Calculated properties

Li2B2Se5 (space group Cmcm)
functional: DFT-PBE
density: 3.26 g/cm³
energy above competing phases: 17 meV/atom
cohesive energy: 3.70 eV/atom

KPbVO4 (space group Ama2)
functional: DFT-r2SCAN
bulk modulus: 48 GPa

CuGaI4 (space group I-42m)
functional: DFT-HSE06
computed band gap: 2.64 eV

Rh3As2 (space group P-4m2)
functional: DFT-PBE
formation energy: -0.41 eV/atom

CdFeO3 (space group R-3c)
functional: r2SCAN+U
magnetic moment: 0.80 μB/atom

NaPdSn (space group I-42m)
functional: DFT-r2SCAN
density: 5.74 g/cm³
energy above competing phases: 29 meV/atom
cohesive energy: 3.22 eV/atom
states at Fermi level: 0.08 per eV per atom

aluminum orthophosphate (space group Cmcm)
functional: r2SCAN+rVV10
computed band gap: 6.14 eV
measured: AlPO4 (phase not stated): optical gap = 8.1 eV

YMn2H4 (space group I41/a)
functional: DFT-r2SCAN
largest atomic moment: 3.14 μB
magnetisation: 0.00 T
size of the spin polarisation at Fermi level: 0.0 %
lead of parallel spins over the best other order: -20 meV per magnetic atom

BaSnSe2S (space group Pnma)
functional: r2SCAN+rVV10
volume: 26.9 Å³/atom

In3SnTeBr3 (space group Pmm2)
functional: HSEsol
formation energy: -0.55 eV/atom

MgTi3Ru2Pt2 (space group P4/nmm)
functional: DFT-PBE
volume: 15.2 Å³/atom

K2TiSiO5 (space group C2/m)
functional: DFT-r2SCAN
computed least direct gap: 4.19 eV

KYbLuF6 (space group P-6)
functional: the Hubbard-I limit (on PBEsol, with multiplets scaled to measurement)
f ion's valence in the Hubbard-I limit: 2

Rb2TiO3 (space group Cmcm)
functional: DFT-r2SCAN
formation energy: -2.62 eV/atom

orthorhombic copper metagermanate
functional: r2SCAN+rVV10
formation energy: -1.39 eV/atom

rubidium trichloromanganate (space group Pm-3m)
functional: r2SCAN+U
density: 3.14 g/cm³
energy above competing phases: -7 meV/atom
measured: RbMnCl3 (hexagonal, hexagonal BaTiO3 type, P63/mmc): density = 3.09 g/cm³ (pycnometry)

RbOH·2H2O (space group I4mm)
functional: r2SCAN+rVV10
volume: 9.4 Å³/atom

TiPtAl (space group P63/mmc)
functional: DFT-r2SCAN
density: 9.75 g/cm³
energy above competing phases: 9 meV/atom
cohesive energy: 5.64 eV/atom
states at Fermi level: 0.51 per eV per atom

TlYI4 (space group P-1)
functional: DFT-r2SCAN
density: 5.01 g/cm³
energy above competing phases: 8 meV/atom
cohesive energy: 3.22 eV/atom

CrThRuO6 (space group P-31c)
functional: r2SCAN+rVV10
magnetic moment: 0.00 μB/atom

MgFe(OH)4 (space group P-3m1)
functional: r2SCAN+rVV10
formation energy: -1.52 eV/atom

Tl2Pt3S4 (space group P2/m)
functional: r2SCAN+rVV10
bulk modulus: 66 GPa

Ba2MnTcO6 (space group P-3m1)
functional: r2SCAN+U
formation energy: -2.50 eV/atom

BaSn2 (space group P-3m1)
functional: DFT-PBE
formation energy: -0.60 eV/atom